| compound | symmetry | system | observed | theory | remark | result |
|---|---|---|---|---|---|---|
| Fe1 La2 Li1 O6 | R-3, #148 | (0001)-plane biaxial strain: -2.4% | - | HSE | - | calculated band gap 2.56 eV |
| S1 Sn3 Te2 | I4/mmm, #139 | - | - | MACE-MPA-0 (machine-learned potential) | without LO-TO splitting | highest zone-center phonon frequency 167 cm⁻¹ |
| CaCu5-type LaCo5 | - | -1.5% uniaxial deformation along [1-100] | unstrained LaCo5 (CaCu5 type, P6/mmm): saturation moment per atom 1.18 μB | DFT-LDA | - | net magnetic moment 1.07 μB per atom |
| C1 Ge2 Sn1 Zr2 | P3m1, #156 | - | - | rev-vdW-DF2 | - | density of states within about 0.2 eV of the Fermi level 0.573 states/eV per atom |
| rhombohedral elemental antimony | - | - | volume 30.14 Å³/atom (diffraction) | RPBE | - | volume 33.1 Å³ per atom |
| Bi2 Sb2 Se3 Te3 | R3m, #160 | - | - | PBE+D3(BJ) | - | formation energy -0.27 eV per atom |
| B4 In1 N5 | R3m, #160 | - | - | MACE-MPA-0 (machine-learned potential) | doubtful: it relaxed to a cell whose proportions differ from the given one's by over 8% | lowest optical phonon at the zone centre (negative if imaginary) 99.19 cm⁻¹ |
| NbW6 | C2/m | - | - | GGA-PBEsol | - | density of states within about 0.2 eV of the Fermi level 0.383 states/eV per atom |
| Cl6 Mg2 Zn1 | C2/m, #12 | (100)-plane biaxial strain: -1% | - | HSE06@PBE | - | calculated band gap 6.13 eV |
| titanium(II) selenide | Pnma, #62 | - | - | GGA-PBE | - | density of states within about 0.4 eV of the Fermi level 0.617 states/eV per atom |
| ordered Hf0.25Ti0.75Si | Pm, #6 | -4.5% uniaxial deformation along [100] | - | PET-OMat-S (machine-learned potential) | - | volume 15.2 Å³ per atom |
| sodium hexafluorobismuthate | Fm-3m, #225 | - | - | rev-vdW-DF2 | - | mean electron effective mass 1.02 electron masses |
| rutile HfO2 | P42/mnm | +1.5% biaxial strain in the (001) plane | - | PET-OMat-S (machine-learned potential) | - | energy relative to the unstrained cell 6.270 meV/atom; mean in-plane stress, positive in tension 5.157 GPa |
| dipotassium nickel tetrafluoride | I4/mmm, #139 | +3.38% [100]/[001] shear strain | - | LDA+U | - | calculated band gap 4.36 eV |
| TiVO4 | Pc | +3.38% shear strain between [001] and [010] | - | r²SCAN | - | calculated band gap 0.00 eV |
| ordered In0.8Ga0.2Sb | Imm2, #44 | - | - | PET-OMAD-S (machine-learned potential) | - | elastic Debye temperature 196.0 K |
| titanium(IV) oxide | Fm-3m, #225 | in the ZrO2 lattice | unstrained TiO2 (anatase, I41/amd): hole mass 0.8 m_e (298 K) | PW91 | - | hole mass (harmonic mean over directions) 0.572 m_e |
| Ge3 Ni3 Pd1 Si1 | Pm, #6 | - | - | MACE-MPA-0 (machine-learned potential) | - | bulk modulus 132 GPa |
| ordered Ge0.7Si0.3 | R3m, #160 | - | - | Tersoff (force field) | without LO-TO splitting | highest zone-center phonon frequency 496 cm⁻¹ |
| N2 V1 W1 | Pmm2, #25 | -2.4% uniaxial deformation along [001] | - | r²SCAN | - | longest distance from V to its first shell of neighbours 2.116 Å; mean transverse strain 0.483 % |
| Bi2 La1 Li3 | P-3m1, #164 | (0001)-plane biaxial strain: +2% | - | revPBE | - | calculated band gap 0.15 eV |
| Bi2 Br2 Cl1 I3 | - | ultrathin sheet | - | GGA-PBE | - | formation energy -0.78 eV per atom |
| In6AsSb5 | Cm | - | - | GGA-PBEsol | - | mean distance from the In site to its 4 nearest neighbours 2.793 Å |
| S1 Se2 Te1 W2 | P3m1, #156 | ordering with P3m1 symmetry, 10% of pairs unlike | - | DFT-LDA | doubtful: it includes the strain energy of another functional's geometry | formation energy -0.55 eV per atom |